First-principles data

Compound & Space group & Case & Theory & Remark & Result & measured \\
\hline
cesium sulfide Cs2S3 & No. 36 & - & DFT-r2SCAN & - & harmonic mean of the directional hole effective masses 3.676 m_0 & - \\
Ga2Al2N3P & Pm & - & DFT-PBEsol & - & mean atomic volume 12.8 Å³/atom & - \\
Heusler MgNi2In & - & (001) biaxial strain, ε = +1.5% & DFT-r2SCAN & - & Fermi-level density of states 0.607 states/eV per atom; mean Fermi velocity ⟨vF⟩ 5.753 10⁵ m/s & - \\
titanium oxide TiO2 & No. 137 & - & DFT-r2SCAN & - & calculated direct band gap 2.873 eV & TiO2 (anatase, I41/amd): smallest direct gap 3.98 eV (experiment quoted from earlier work) \\
HfZrN2 & Pmmn & +2% biaxial strain in the (001) plane & DFT-r2SCAN & - & a 3.223 angstrom; cell length b 5.558 angstrom; unit-cell parameter c 5.422 angstrom; volumetric mass density 10.18 g cm⁻³; mean nearest-neighbor separation 2.258 angstrom; smallest first-neighbour distance of hafnium 2.244 angstrom & - \\
hexagonal MnSb & - & (0001) biaxial strain, ε = -2% & DFT-PBE & - & mean atomic volume 19.8 Å³/atom & unstrained MnSb (P63/mmc): volume 21.57 Å³/atom (diffraction) \\
indium telluride In6Te7 & No. 11 & - & DFT-PBEsol & - & smallest first-neighbour distance of indium 2.833 angstrom; longest In bond length in the first coordination shell 3.658 angstrom & - \\
PbF4 & I4/mmm & - & PBE0 & - & calculated bandgap energy 4.55 eV & - \\
rock-salt InN & Fm-3m & - & revPBE & - & speed of sound (longitudinal, polycrystalline) 5.790 km s⁻¹; shear sound speed (polycrystalline) 3.350 km s⁻¹; Debye temperature from elastic wave velocities 467.8 K & InN (wurtzite, P63mc): Debye temperature 660 K (calorimetric, calorimetry) \\
rutile-type VF2 & - & - & MACE-MPA-0 (machine-learned potential) & - & lowest ω_opt(Γ) (< 0 if imaginary) 67.53 cm⁻¹ & - \\
zinc indium gallium oxide Zn3InGaO6 & No. 160 & external pressure of 3 GPa & WC & - & me* 0.18 m_0 & Zn3InGaO6 (R-3m) at ambient pressure: electron mass 0.2 m_e (Seebeck coefficient against carrier density) \\
argutite (GeO2) & - & - & RPBE & - & compression modulus 193 GPa & bulk modulus 258 GPa (argutite, isothermal) \\
ordered In0.25Ga0.75S & No. 156 & - & HSE06@PBE & - & calculated direct band gap 2.021 eV & - \\
AlGaCO & No. 160 & external pressure of 10 GPa & DFT-PBEsol & - & lowest ω_opt(Γ) (< 0 if imaginary) 141.3 cm⁻¹ & - \\
tin platinum sulfide SnPtS4 & No. 156 & +1.6% biaxial (0001) strain at constant perpendicular cell length & PBE+D3(BJ) & - & E_strained − E_unstrained 6.445 meV/atom; mean in-plane stress σ∥ (positive = tensile) 3.036 GPa & - \\
Mg2Cd3ZnTe6 & C222 & +1% uniaxial strain along [100], other dimensions held & DFT-PBE & - & me* 0.10 m_0 & - \\
NbZrGe2Si8 & No. 38 & - & MACE-MPA-0 (machine-learned potential) & - & mean atomic volume 17.0 Å³/atom & - \\
MoRu2Ni intermetallic & No. 187 & - & DFT-PBE & - & DOS near EF (about ±0.2 eV) 1.417 states/eV per atom; mean Fermi velocity ⟨vF⟩ 2.846 10⁵ m/s; ħω_p (directional average) 5.763 eV; intraband plasma energy for polarisation parallel to the basal plane 6.070 eV; free-carrier plasma energy in the c direction 5.094 eV; direction-averaged ρλ 5.930 10⁻¹⁶ Ω m² & - \\
B1 CrN & - & - & DFT (LDA) & not the ground state & Debye temperature from elastic wave velocities 677.6 K & - \\
molybdenum nickel sulfide Mo6NiS8 & No. 148 & external pressure of 12 GPa & DFT-PBEsol & - & mean atomic volume 15.3 Å³/atom & - \\
ordered Sn0.5Si0.5O2 & No. 65 & constrained to the TiSiO4 lattice & PET-OMat-S (machine-learned potential) & without LO-TO splitting & ω_max(Γ) 899 cm⁻¹ & - \\
ordered Ga0.5Al0.5N & No. 156 & (0001) biaxial strain, ε = -1.6% & DFT-PBEsol & - & me* 0.26 m_0 & - \\
B3NP2 & Imm2 & +2% biaxial strain in the (100) plane & DFT-PBE & doubtful & me* 0.39 m_0 & - \\
strontium hafnium zirconium oxide Sr2HfZrO6 & No. 123 & - & HSE06@PBE & - & calculated direct band gap 5.666 eV & - \\
strontium zirconium titanium oxide Sr2ZrTiO6 & No. 25 & - & MACE-MPA-0 (machine-learned potential) & - & mean atomic volume 13.8 Å³/atom & - \\
CdInAlO4 & Imma & +2.4% biaxial strain in the (001) plane & DFT-PBE & - & longest O bond length in the first coordination shell 2.252 angstrom; perpendicular strain ε⊥ along the (001) normal -2.827 % & - \\
calcium zirconium tantalum oxide CaZrTa2O8 & No. 5 & (100) biaxial strain, ε = -1% & DFT-PBEsol & - & a 6.818 angstrom; cell length b 10.62 angstrom; unit-cell parameter c 4.944 angstrom; volumetric mass density 7.521 g cm⁻³; mean nearest-neighbor separation 1.958 angstrom; smallest first-neighbour distance of zirconium 2.141 angstrom & - \\
D022 TaGa3 & - & external pressure of 9 GPa & DFT-PBE & - & dilatation ΔV/V -5.869 % & - \\
potassium scandium titanium oxide KScTi2O6 & No. 38 & - & DFT-r2SCAN & - & formation enthalpy -3.17 eV/atom & - \\
WS2 & P63/mmc & - & HSE06@PBE & - & calculated bandgap energy 1.34 eV & band gap 1.4 eV (layered van der Waals crystal, 300 K, ionic liquid-gated ambipolar transistor transfer curves) \\
In6TeSSe4 & - & nanosheet, +0.8% in-plane uniaxial strain perpendicular to the shortest lattice vector & HSE06@PBE & - & calculated direct band gap 2.113 eV & - \\
Ni2Cu intermetallic & No. 139 & - & DFT-PBEsol & - & DOS near EF (about ±0.2 eV) 1.810 states/eV per atom; mean Fermi velocity ⟨vF⟩ 1.910 10⁵ m/s; spin polarisation of the electronic states near the Fermi level -59.24 %; max. atomic spin moment ms 0.440 μB & - \\